Calculated properties

formula, space group, functional, atomic volume [Å3/atom], lab value
Ni6ZnP3, #36, DFT (r2SCAN), 11.8, -
Ni5RhGe2, Pbam, DFT (r2SCAN), 11.6, -
C11H10N4O3S2, P-1, r2SCAN+rVV10, 10.3, -
Sr2HfS4, #11, r2SCAN+rVV10, 27.0, -
PtAuBi2, P-3m1, r2SCAN+rVV10, 24.1, -
SrCaLa2Rh, P4/mmm, DFT (r2SCAN), 37.9, -
BaBiMgF7, #14, DFT (r2SCAN), 14.6, -
Mg2SeBr2, #166, r2SCAN+rVV10, 24.0, -
Ta6VMo5, #71, DFT (r2SCAN), 16.6, -
ScNiBC, #129, DFT (r2SCAN), 10.6, -
SrNiPdAs2, #119, DFT (r2SCAN), 18.8, -
La4ZnGaN, #63, DFT (r2SCAN), 27.8, -
LaNi2Rh, #166, DFT (r2SCAN), 16.1, -
TiPd2Au6, C2/m, DFT (r2SCAN), 16.6, -
K2Am3O6, C2/m, DFT (r2SCAN), 18.7, -
Sc3PtAl3Ge2, #189, DFT (r2SCAN), 17.5, -
Pb2MnOsO8, #65, DFT (r2SCAN), 12.4, -
SrAg2Al2, #129, DFT (r2SCAN), 22.0, -
BaNi2Si, #59, DFT (r2SCAN), 19.7, -
Sc2Cu2In, P4/mbm, DFT (r2SCAN), 17.9, -
Sc5GeSb2, #62, DFT (r2SCAN), 22.3, -
Ca2NiPd3Sb4, P-4m2, DFT (r2SCAN), 22.1, -
Sc2NiAl3, #194, DFT (r2SCAN), 16.6, -
Ca3Pd4, #148, DFT (r2SCAN), 20.6, -
CuNb4Te2Se6, #12, r2SCAN+rVV10, 22.0, -
Y2Pd2Cu, #71, DFT (r2SCAN), 20.1, -
V4NiGaC2, P-6m2, DFT (r2SCAN), 11.3, -
clausthalite (PbSe), -, r2SCAN+rVV10, 28.9, "volume 28.45 Å³/atom (120 K, diffraction)"
C18H14ClF3O2, #4, r2SCAN+rVV10, 10.1, -
Li2PaSn3Se6, #12, r2SCAN+rVV10, 25.5, -
LiBe4P3, #166, DFT (r2SCAN), 13.3, -
Ag3SnCl2F6, C2/m, DFT (r2SCAN), 17.1, -